Computed values

Co2Zr6N (No. 12), (100) surface by DFT (r2SCAN) => specific surface energy 1.78 J/m²
MoTaTi (No. 12) by RPA on RPBE's orbitals, for r2SCAN+rVV10's lowest face => γ_RPA 2.64 J/m²
HgCd3O4 (Pmn21) by DFT (r2SCAN) => shear modulus 12 GPa, Young's modulus E 33 GPa
Zn5Ag5Mg2 (No. 12) by r2SCAN+rVV10 => shear modulus 32 GPa, Young's modulus E 87 GPa
GaEu2Si (No. 38) by r2SCAN+rVV10 => elongation of the equilibrium morphology 1.03, flatness of the minimum-surface-energy crystal shape 1.4, area fraction of the dominant facet family in the Wulff shape 44 %, area-weighted mean surface energy from the Wulff construction 0.878 J/m², formation energy of a 5-nanometer particle -0.439 eV atom⁻¹, Wadell sphericity of the Wulff polyhedron 0.88
Sr3Lu4O9 (R-3) by hybrid DFT (HSE06) => calculated smallest valence-to-conduction band separation at the same k-point 4.72 eV
Ni2ZnSbO6 (No. 146) by DFT (r2SCAN) => enthalpy of formation -1.37 eV atom⁻¹
TiHf15Y16O56 (No. 166) by hybrid DFT (HSE06) => calculated E_g 4.76 eV
GaRh (No. 221), spin polarization neglected by DFT (r2SCAN) => atomic volume 13.8 Å³/atom
HoGa (Pm-3m), (110) surface by DFT (r2SCAN) => work function φ 3.39 eV
Bi17Sc6AlO36 (P1) by r2SCANh => calculated E_g 3.38 eV
HfSiO4 (I41/amd), (100) surface, against: Si by HSE06, as a correction to r2SCAN+rVV10 => HSE06 ionization potential 9.12 eV, HSE06 electron affinity 1.84 eV
rhombohedral perovskite AlBiO3 by hybrid DFT (HSE06) => electron complexity factor (HSE06) 2.9, smallest principal electron effective mass (HSE06) 0.49 m₀, effective mass m* of electrons along the axis of largest mass from the HSE06 hybrid functional 0.51 m₀, smallest HSE06 direct gap between the first and second conduction bands near the band edge 1.07 eV, assured N_v*K* for electrons (HSE06) 2.9, assured electron DOS mass m_de calculated with the HSE06 hybrid functional 1.02 m₀
SnInBr3 (No. 161) by DD-r2SCANH with spin-orbit coupling => calculated E_g 4.15 eV
Cu3Y2Si (No. 25), (100) surface by DFT (r2SCAN) => specific surface energy 1.44 J/m²
Zn2Y (No. 227) by DFT (r2SCAN) => enthalpy of formation -0.38 eV atom⁻¹; vs measured: Zn2Y (Imma): formation enthalpy -143.8 kJ/mol, or -0.4968 eV/atom (powder, 298 K, zinc vapour pressure by dew point)